DFT results

## RbGaF4 in I-4m2
PET-MAD-S 1.6 (machine-learned potential) results
wavenumber of the lowest-lying optical phonon at the Brillouin zone centre (negative if imaginary): -45.59 1/cm

## 1T-HfSe2, biaxially strained by +3% in the (0001) plane
PET-OMat-S+D3(BJ) (machine-learned potential) results
wavenumber of the lowest-lying optical phonon at the Brillouin zone centre (negative if imaginary): 85.60 1/cm

## Ba2YNbO6 in Fm-3m
DFT-r2SCAN results
wavenumber of the lowest-lying optical phonon at the Brillouin zone centre (negative if imaginary): -78.46 1/cm

## In2Al3BN6 in P3m1
MACE-MPA-0 (machine-learned potential) results
wavenumber of the lowest-lying optical phonon at the Brillouin zone centre (negative if imaginary): 55.07 1/cm

## Al4N3P in Amm2
PET-OMat-S (machine-learned potential) results
wavenumber of the lowest-lying optical phonon at the Brillouin zone centre (negative if imaginary): 165.0 1/cm

## LuScAl2O6 in P21/c
DFT-PBE results
wavenumber of the lowest-lying optical phonon at the Brillouin zone centre (negative if imaginary): -105.4 1/cm

## TaNbP2 in Pmm2
PET-OMAD-S (machine-learned potential) results
wavenumber of the lowest-lying optical phonon at the Brillouin zone centre (negative if imaginary): 123.5 1/cm

## zinc blende GaP in F-43m, biaxially strained by +2% in the (110) plane
DFT (LDA) results
wavenumber of the lowest-lying optical phonon at the Brillouin zone centre (negative if imaginary): 348.0 1/cm

## AgBiO2 in R-3m
PET-OMat-S+D3(BJ) (machine-learned potential) results
wavenumber of the lowest-lying optical phonon at the Brillouin zone centre (negative if imaginary): 45.57 1/cm

## CdZnF4 in Cmmm, at 6 GPa
PBEsol+D3 results
wavenumber of the lowest-lying optical phonon at the Brillouin zone centre (negative if imaginary): -99.86 1/cm

## NaCaIn3P4 in P-43m, lattice parameters set to NaSrIn3P4 values
MACE-MPA-0+D3(BJ) (machine-learned potential) results
wavenumber of the lowest-lying optical phonon at the Brillouin zone centre (negative if imaginary): 53.09 1/cm

## V2Sn2S7Se in P3m1
PET-OMat-S+D3(BJ) (machine-learned potential) results
wavenumber of the lowest-lying optical phonon at the Brillouin zone centre (negative if imaginary): 20.01 1/cm

## GaAl2Sb3 in P3m1, at 1 GPa
PET-OMat-S (machine-learned potential) results
wavenumber of the lowest-lying optical phonon at the Brillouin zone centre (negative if imaginary): 42.32 1/cm

## alpha-GeTe in R3m
DFT (LDA) results
wavenumber of the lowest-lying optical phonon at the Brillouin zone centre (negative if imaginary): 73.13 1/cm

## Mg2SeTe in Pmn21
DFT-r2SCAN results
wavenumber of the lowest-lying optical phonon at the Brillouin zone centre (negative if imaginary): 44.91 1/cm

## hcp Cu in P63/mmc, -2.4% biaxial strain in the (11-20) plane
PET-OMat-S (machine-learned potential) results
wavenumber of the lowest-lying optical phonon at the Brillouin zone centre (negative if imaginary): 94.76 1/cm

## β-H2CdO2, [0001] axis strained uniaxially by -1.5%
MACE-MPA-0+D3(BJ) (machine-learned potential) results
wavenumber of the lowest-lying optical phonon at the Brillouin zone centre (negative if imaginary): 230.3 1/cm

## Pt2PdNiGe4 in Pm
PET-OMat-S (machine-learned potential) results
wavenumber of the lowest-lying optical phonon at the Brillouin zone centre (negative if imaginary): 60.15 1/cm

## Au3Pb in Pmmn
DFT-PBEsol results
wavenumber of the lowest-lying optical phonon at the Brillouin zone centre (negative if imaginary): 21.66 1/cm

## AgCo in P-6m2
PET-OMat-S (machine-learned potential) results
wavenumber of the lowest-lying optical phonon at the Brillouin zone centre (negative if imaginary): 84.42 1/cm

## Si2CGe in P-4m2
PET-OMat-S (machine-learned potential) results
wavenumber of the lowest-lying optical phonon at the Brillouin zone centre (negative if imaginary): 154.9 1/cm

## PtCuAl in F-43m
DFT-PBE results
wavenumber of the lowest-lying optical phonon at the Brillouin zone centre (negative if imaginary): 158.5 1/cm

## vacancy-ordered double perovskite Rb2SnCl6
DFT-PBEsol results
wavenumber of the lowest-lying optical phonon at the Brillouin zone centre (negative if imaginary): 17.94 1/cm
mean high-frequency relative permittivity: 2.963
static refractive index n(0) averaged over directions: 1.721
ne − no: 0.000
experiment: refractive index 1.665 (powder, at 589 nm, grain immersion in white light)

## Ca2Sc2CAs2 in P-6m2
SevenNet-l3i5 (machine-learned potential) results
wavenumber of the lowest-lying optical phonon at the Brillouin zone centre (negative if imaginary): 71.55 1/cm